DFT results

Formula & Symmetry & System & Method & Remark & Volume [Å³ per atom] & experiment \\
\hline
rhombohedral Ga$_{3}$Al$_{4}$Sb$_{7}$ & R3m & - & r²SCAN & - & 29.2 & - \\
trigonal SrBe$_{2}$P$_{2}$ & P$\bar{3}$m1 & - & PET-OMat-S (machine-learned potential) & - & 17.5 & - \\
triclinic MgCdSi$_{2}$Sb$_{3}$As & P1 & - & PBEsol & - & 28.1 & - \\
tetragonal MnAg$_{2}$ & P4/nmm & - & OFR2 & not the ground state & 15.8 & - \\
cubic Sc$_{3}$SnO & Pm$\bar{3}$m & - & AM05 & - & 17.1 & - \\
cubic Sc$_{4}$Si$_{3}$ & I$\bar{4}$3d & - & PBEsol & - & 19.0 & - \\
tetragonal Cd$_{4}$O$_{3}$S & I$\bar{4}$2m & at a pressure of 12 GPa & PET-OMAD-S (machine-learned potential) & - & 14.4 & - \\
orthorhombic Sr$_{2}$ZrO$_{4}$ & Pbam & - & PBEsol & - & 14.7 & - \\
triclinic ZnGaAlSeTe$_{3}$ & P1 & - & SevenNet-l3i5 (machine-learned potential) & - & 30.3 & - \\
monoclinic Al$_{2}$NP & Cm & uniaxially strained by -1% along [100] & PBEsol & - & 14.6 & - \\
tetragonal CaPt$_{2}$Ge$_{2}$ & I4/mmm & - & r2SCAN-L & - & 19.3 & - \\
monoclinic Ga$_{4}$NP$_{2}$As & Cm & (001) in-plane biaxial strain of +1.2% & SevenNet-0 (machine-learned potential) & - & 19.6 & - \\
monoclinic SnV$_{2}$O$_{6}$ & C2/c & - & PET-OMAD-S (machine-learned potential) & - & 11.2 & - \\
tetragonal Cu$_{2}$ZnBr$_{4}$ & P$\bar{4}$2m & - & PBEsol+D3(BJ)-ATM & - & 23.2 & - \\
cubic MgGa & Pm$\bar{3}$m & - & PET-OMat-S (machine-learned potential) & - & 19.5 & MgGa (I41/a): volume = 19.16 Å³/atom (diffraction) \\
hexagonal LaHCl$_{2}$ & P6$_{3}$/mmc & - & LDA & - & 21.2 & - \\